DFT results

Task: estimate the TASK result for a (100)-oriented surface of SbSeZr (Immm) (5.6 Å thin film).
Answer: electron work function 2.96 eV

Task: estimate the GW (G₀W₀@r²SCAN) result for ordered Mg0.5Hg0.5Se (P2_1/m).
Answer: computed largest gap near E_F 1.292 eV and computed energy of the lowest unoccupied state relative to the highest occupied state 1.292 eV

Q: What does r2SCAN meta-GGA give for the (100) surface of K2CdGeSe4 (I-4) (11.3 Å film)?
A: The E_vac − E_CBM is 3.62 eV.

Q: What does PET-MAD-S 1.6 (machine-learned potential) give for Cl3Fr2K (P-3m1)?
A: The bulk modulus B_0 is 14 GPa.

Task: estimate the HSE06 hybrid DFT result for substitutional Br on the Se site (next to 2 Au and 1 Mn) in AuMnSe4 (P2/m) (with 6.25% bromine).
Answer: net magnetic moment of the simulation cell (spin only) 13.82 Bohr magnetons and largest local magnetic moment (spin contribution) 3.939 Bohr magnetons

Task: estimate the r2SCAN meta-GGA result for a neutral Ga vacancy (site 3 of 3) in Ni4AuGa3 (P4/mmm) (32-atom cell, from the pure elements).
Answer: ΔE_f 1.50 eV

Q: What does HSEsol give for a neutral vacant Sr site in NiO6Sr2Te (I4/m) (30-atom supercell) (remark: not the ground state; doubtful: the moment doesn't fit the electron count, so bands are partly filled on this k-mesh)?
A: The computed largest gap near E_F is 2.178 eV, the computed energy of the lowest unoccupied state relative to the highest occupied state is 0.000 eV, the net magnetic moment of the simulation cell (spin only) is 6.503 Bohr magnetons and the largest local magnetic moment (spin contribution) is 1.743 Bohr magnetons.
In experiments on undoped NiO6Sr2Te (C2/m), the band gap is 3.97 eV (powder, diffuse reflectance).

Q: What does DFT-LDA give for the (001) surface of SC16 GaAs (Pa-3) (3.5 Å film)?
A: The E_vac − E_CBM is 4.10 eV.
Experimentally, GaAs (cubic, F-43m) has an electron affinity of 4.07 eV.

Task: estimate the TASK result for a (110)-oriented surface of Ca2Ir2La3 (C2/m) (11.2 Å thin film).
Answer: near-Fermi-level density of states (DOS, window half-width ≈ 0.2 eV) 0.656 states/eV per atom

Q: What does HSE06 hybrid DFT give for a (100)-oriented surface of F2Ra2Te (I4/mmm) (4.4 Å thin film)?
A: The computed E_g (direct) is 2.295 eV.

Q: What does r2SCAN meta-GGA give for a (100)-oriented surface of ordered Si1.5Ge0.5C (Pmn2_1) (6.2 Å thin film)?
A: The ionization energy is 4.99 eV.

Q: What does HSE06 hybrid DFT give for a neutral vacant B site in AuBPd3Y (P-31m) (36-atom supercell)?
A: The near-Fermi-level density of states (DOS, window half-width ≈ 0.4 eV) is 0.284 states/eV per atom.

Q: What does GGA-PBEsol give for Bi2CoLa4 (Cmmm)?
A: The E_form is -0.64 eV atom⁻¹.

Q: What does MS1 give for substitutional Zr on the Hf site (next to 2 Au, 6 Hf and 5 Zn) in AuHf4Zn3 (Pmm2) (1-in-16 replacement)?
A: The near-Fermi-level density of states (DOS, window half-width ≈ 0.4 eV) is 0.865 states/eV per atom.

Q: What does PET-OMat-S+D3(BJ) (machine-learned potential) give for a (010)-oriented surface of neodymium dioxide (NdO2) (C2/m) (8.0 Å thin film)?
A: The surface energy is 1.35 J/m².

Q: What does HSE06 hybrid DFT give for a (010)-oriented surface of AlBa2 (C2/m) (9.1 Å thin film)?
A: The near-Fermi-level density of states (DOS, window half-width ≈ 0.2 eV) is 0.895 states/eV per atom.

Task: estimate the PET-OMat-S (machine-learned potential) result for Fe2IrZr3 (P4/mmm).
Answer: E_form -0.43 eV atom⁻¹

Task: estimate the HISS result for a (001)-oriented surface of NiPS (P2_1/c) (10.9 Å thin film).
Answer: near-Fermi-level density of states (DOS, window half-width ≈ 0.2 eV) 0.237 states/eV per atom

Task: estimate the GGA-PBEsol result for ordered In0.5Ga0.5LuO3 (C2/m).
Answer: mean electronic dielectric constant ε_∞ 4.882 and long-wavelength index of refraction (isotropic average) 2.209

Task: estimate the GGA-PBEsol result for a (100)-oriented surface of Al5Mn2Sc (I4/mmm) (3.9 Å thin film).
Answer: surface energy 1.85 J/m²

Task: estimate the HISS result for a (10-10)-oriented surface of CaPb2Te3 (P-3m1) (11.8 Å thin film).
Answer: computed E_gap 1.54 eV

Q: What does BLYP give for a neutral vacant Al site (site 2 of 5) in ordered Sc0.25In0.125Al0.625N (Pm) (32 atoms per supercell, pure elements as reference) (remark: doubtful: it includes the strain energy of another functional's geometry)?
A: The ΔE_f is 8.68 eV.

Task: estimate the PBEsol+DMFT result for LaPdMnGe2 (I-4m2).
Answer: largest persistent d-electron local moment in the paramagnet 3.510 Bohr magnetons and largest equal-time local magnetic moment of any d shell 3.664 Bohr magnetons

Task: estimate the HSE06 hybrid DFT result for the (10-10) surface of Y3RhAl3Sn2 (P-62m) (18.6 Å film).
Answer: near-Fermi-level density of states (DOS, window half-width ≈ 0.2 eV) 0.274 states/eV per atom